Simulation summary

GGA-PBEsol run on triclinic ordered ScTe0.5Se1.5 [P1, no. 1], -1.5% biaxial strain parallel to (010) finished: mean atomic volume = 24.4 A^3/atom
MS1 run on orthorhombic YInO3 [Pnma, no. 62], +1.6% equibiaxial strain in (010), other strain components zero finished: theoretical band gap Eg = 2.98 eV [measured: unstrained YInO3 (P63cm): band gap 3.8 eV (powder, diffuse reflectance edge)]
HSE run on rhombohedral SnZnS2 [R3m, no. 160], at a pressure of 1 GPa finished: theoretical band gap Eg = 1.35 eV
SCAN+rVV10 run on tetragonal HfGeN2O [I4mm, no. 107] finished: electron effective mass m* = 0.19 m_e
HSE run on orthorhombic Al4N3Sb [Pmm2, no. 25] finished: lowest optical-branch frequency at the BZ center (negative for an imaginary mode) = 111.3 cm^-1
GGA-PBEsol run on cubic SrLaFe2O6 [Fm-3m, no. 225] finished: ΔHf = -2.32 eV per atom
r²SCAN run on MgCuP [P4/nmm] finished: electron effective mass m* = 0.47 m_e
TPSS run on triclinic MgBeSnPbP2As2 [P1, no. 1] finished: enthalpy of mixing ΔH_mix from the P1 end members MgBeSn2P2As2 and MgBePb2P2As2 = -5.587 meV per atom
SCAN+rVV10 run on tetragonal TaO2 [P42/mnm, no. 136], lattice parameters set to VO2 values finished: density of states within about 0.2 eV of the Fermi energy = 0.409 states/eV per atom
LDA run on hexagonal TiS2 [P63mc, no. 186], +2.4% equibiaxial strain in (0001), other strain components zero finished: density of states within about 0.2 eV of the Fermi energy = 0.234 states/eV per atom, strain energy per atom = 11.67 meV per atom, direction-averaged in-plane stress σip (positive for tension) = 4.256 GPa
SevenNet-l3i5+D3(BJ) (machine-learned potential) run on trigonal LiRuF6 [P312, no. 149], +1.2% biaxial strain parallel to (0001) finished: mean atomic volume = 12.3 A^3/atom
HSE run on monoclinic CaV2O6 [C2/m, no. 12] finished: theoretical band gap Eg = 4.51 eV